[r2SCAN] CaF2 in P42/mnm, #136 (remark: doubtful: it includes the strain energy of another functional's geometry): E − E(Pnma) = 46.54 meV/atom
[PBE] ScN in P-6m2, #187: cell volume per atom = 11.8 Å^3/atom [experiment: ScN (Fm-3m): volume 10.94 Å³/atom (diffraction)]
[PET-OMat-S (machine-learned potential)] VMnB4 in Pmmm: formation energy = -0.50 eV/atom
[PBE] NaYO2 in R-3m, #166 (remark: without LO-TO splitting): ω_max(Γ) = 467 1/cm
[vdW-DF-cx] RuMnPtNi in Pmmm: net magnetic moment μ = 0.69 Bohr magnetons per atom
[rev-vdW-DF2] ordered Sn0.25Ge0.75Se in Pm, #6, uniaxial strain ε = -1.2% along [010]: computed smallest valence-to-conduction band gap at the same k-point = 0.817 eV
[PBE] CsHSO4 in P21/c, -0.5% biaxial strain in the (100) plane: cell volume per atom = 17.5 Å^3/atom [experiment: unstrained CsHSO4 (P21/c): volume 16.35 Å³/atom (diffraction)]
[r2SCAN] SrAuSi3 in I4mm (remark: without LO-TO splitting): ω_max(Γ) = 351 1/cm